First-principles data

When tetragonal strontium titanium oxide (space group I4/mcm, tetragonal) (applied [110]–[001] shear of +3.6%) is calculated with PET-MAD-S 1.6 (machine-learned potential) (remark: without LO-TO splitting), the highest phonon wavenumber at q = 0 (without LO–TO splitting) is 811 cm⁻¹. In experiments on unstrained SrTiO3 (cubic perovskite, Pm-3m), the highest zone-centre phonon is 544 cm⁻¹ (single crystal, 300 K, infrared ellipsometry). When Ru2W2CN (space group I-4m2, tetragonal) is calculated with SevenNet-l3i5 (machine-learned potential) (remark: without LO-TO splitting), the highest phonon wavenumber at q = 0 (without LO–TO splitting) is 667 cm⁻¹. We ran SevenNet-l3i5 (machine-learned potential) on CdGa2S3Se (space group P1, triclinic) (remark: without LO-TO splitting) and found that its highest phonon wavenumber at q = 0 (without LO–TO splitting) is 330 cm⁻¹. We ran SevenNet-0 (machine-learned potential) on SrPdO3 (space group P6_322, hexagonal) (remark: without LO-TO splitting) and found that its highest phonon wavenumber at q = 0 (without LO–TO splitting) is 592 cm⁻¹. When VW3CN3 (space group P-6m2, hexagonal) is calculated with PET-OMAD-S (machine-learned potential) (remark: without LO-TO splitting), the highest phonon wavenumber at q = 0 (without LO–TO splitting) is 685 cm⁻¹. When A15 Ti3Ir (space group Pm-3n) (+1.2% biaxial strain in the (001) plane) is calculated with SevenNet-l3i5 (machine-learned potential) (remark: without LO-TO splitting), the highest phonon wavenumber at q = 0 (without LO–TO splitting) is 342 cm⁻¹. When Hg4ZnSSe4 (space group R3m) is calculated with r2SCAN (remark: without LO-TO splitting), the highest phonon wavenumber at q = 0 (without LO–TO splitting) is 258 cm⁻¹. When ordered SnSe0.75Te0.25 (space group R-3m, rhombohedral) ((0001) plane strained biaxially by +1.5%, remaining dimensions unchanged) is calculated with PBEsol (remark: without LO-TO splitting), the highest phonon wavenumber at q = 0 (without LO–TO splitting) is 150 cm⁻¹. We ran r2SCAN on MgGa2SnAs4 (space group I-42m, tetragonal) (remark: without LO-TO splitting) and found that its highest phonon wavenumber at q = 0 (without LO–TO splitting) is 324 cm⁻¹. We ran r2SCAN on CsZnAs (space group C2/m, monoclinic) (at 1 gigapascals) (remark: without LO-TO splitting) and found that its highest phonon wavenumber at q = 0 (without LO–TO splitting) is 272 cm⁻¹. We ran r2SCAN+D3(BJ)-ATM on Cs3Rb2AuSb2 (space group R-3m, rhombohedral) (remark: without LO-TO splitting) and found that its highest phonon wavenumber at q = 0 (without LO–TO splitting) is 165 cm⁻¹. We ran r2SCAN on Zn2Ge2P2SbAs (space group P1) (+1.6% biaxial strain in the (001) plane) (remark: without LO-TO splitting) and found that its highest phonon wavenumber at q = 0 (without LO–TO splitting) is 358 cm⁻¹. We ran r2SCAN on Zr4Si2CN (space group P-3m1, trigonal) ((0001) in-plane biaxial strain of -1.5%) (remark: without LO-TO splitting) and found that its highest phonon wavenumber at q = 0 (without LO–TO splitting) is 574 cm⁻¹. When Al4GaNAs4 (space group I-4, tetragonal) is calculated with PET-OMAD-S (machine-learned potential) (remark: without LO-TO splitting), the highest phonon wavenumber at q = 0 (without LO–TO splitting) is 566 cm⁻¹. We ran PBEsol on ordered Ge0.25Si0.75 (space group P-4m2, tetragonal) (remark: without LO-TO splitting) and found that its highest phonon wavenumber at q = 0 (without LO–TO splitting) is 487 cm⁻¹. Experimentally, Ge0.25Si0.75 (diamond-type random alloy, Fd-3m) has a highest zone-centre phonon of 502 cm⁻¹ (film, 300 K, Raman scattering). We ran PBEsol+D3(BJ) on plumbic chloride (PbCl4) (space group I-42m, tetragonal) (at 1.5 gigapascals) (remark: without LO-TO splitting) and found that its highest phonon wavenumber at q = 0 (without LO–TO splitting) is 328 cm⁻¹.